DFT results

HfNbGe (space group I4/mmm, No. 139) by r2SCAN meta-GGA => shear modulus of elasticity 68 GPa, E 178 GPa
Ba2ZnBr4F2 (space group Pm) by r2SCAN meta-GGA => average volume per atom 26.9 Å^3/atom
NaBiO2 (space group Cc, No. 9) by r2SCAN+rVV10 => heat of formation -1.49 eV per atom
Pd2I5Br (space group Fdd2, No. 43) by HSE06 hybrid DFT => theoretical smallest valence-to-conduction band separation at the same k-point 0.50 eV
V2IBr3 (space group Pc, No. 7) by r2SCAN meta-GGA => E_hull (compound itself excluded from the hull) 104 meV/atom
BaTc2Ge2 (space group I4/mmm, No. 139) by r2SCAN meta-GGA => theoretical energy band gap 0.00 eV
HfTa3B4 (space group Pm, No. 6) by r2SCAN meta-GGA => average volume per atom 11.6 Å^3/atom
Li3ZnGa6 (space group R-3m, No. 166) by r2SCAN meta-GGA => density 4.84 g/cm^3, E_coh 2.58 eV per atom, DOS(EF) 0.03 per eV per atom
Y2MgGeO6 (space group Pmc21, No. 26) by HSE06 hybrid DFT => theoretical smallest valence-to-conduction band separation at the same k-point 4.52 eV
CsCrBr4 (space group C2/c) by DFT (PBE) => average volume per atom 46.1 Å^3/atom
Cr2TiO6 (space group P42/mnm, No. 136) by DFT (PBE) => magnetization M 0.44 μ_B/atom
Ce2Co3Ga (space group R-3m, No. 166) by DFT (PBE) => shear modulus of elasticity 25.4 GPa, E 71 GPa
CsAcHgTe3 (space group Cmcm, No. 63), species: H2O, start: crystal by r2SCAN meta-GGA => exothermicity of the H2O uptake reaction 0.76 eV per molecule, gravimetric H2O uptake in the first step 1.9 %
KAg3ZrTe4 (space group P-43m, No. 215) by HSE06 hybrid DFT => theoretical smallest valence-to-conduction band separation at the same k-point 2.85 eV
TmPdGe (space group Imm2, No. 44) by DFT (PBE) => average volume per atom 19.2 Å^3/atom
Mg3Au (space group Pnma, No. 62) by r2SCAN meta-GGA => average volume per atom 20.7 Å^3/atom [measured: Mg3Au (P-3c1): volume = 19.96 Å³/atom (diffraction)]
ScCr2ZrF12 (space group P1, No. 1) by r2SCAN+U => bulk modulus B0 14 GPa
Mn2H3 (space group P-3m1, No. 164) by r2SCAN meta-GGA => heat of formation -0.03 eV per atom
NaBiTi2O6 (space group Fm-3m) by r2SCAN meta-GGA => magnetization M 0.00 μ_B/atom
KNa5Nb2O8 (space group P1) by r2SCAN meta-GGA => theoretical smallest valence-to-conduction band separation at the same k-point 4.55 eV
ZrOsAs (space group P-62m, No. 189) by r2SCAN meta-GGA => heat of formation -0.72 eV per atom
CdInGaTe4 (space group I-4) by HSE06 hybrid DFT => heat of formation -0.50 eV per atom
GdGa3 (space group Pm-3m, No. 221) by r2SCAN meta-GGA => magnetization M 0.00 μ_B/atom
Cu2HfN2 (space group P-3m1, No. 164) by HSE06 hybrid DFT => theoretical energy band gap 0.47 eV
CsK2Ag3Bi2 (space group R-3m, No. 166) by HSE06 hybrid DFT => theoretical energy band gap 1.42 eV
Mg5Ni4O6(OH)3F3 (space group P3m1, No. 156) by r2SCAN+U => heat of formation -2.23 eV per atom
Mg3Zr5Ni2Cd2 (space group F-43m, No. 216) by r2SCAN meta-GGA => average volume per atom 20.4 Å^3/atom
SrBe2CrN4 (space group P31c, No. 159) by HSE06 hybrid DFT => theoretical smallest valence-to-conduction band separation at the same k-point 2.57 eV
MgMoBe4 (space group F-43m) by r2SCAN meta-GGA => average volume per atom 10.8 Å^3/atom
BiIrS (space group P213) by vdW-DF3-opt2 => average volume per atom 19.7 Å^3/atom
Lu2Y2AgAu3 (space group I-4m2, No. 119) by r2SCAN meta-GGA => average volume per atom 22.4 Å^3/atom
CoB (space group P213, No. 198) by DFT (PBE) => shear modulus of elasticity 122 GPa, E 320 GPa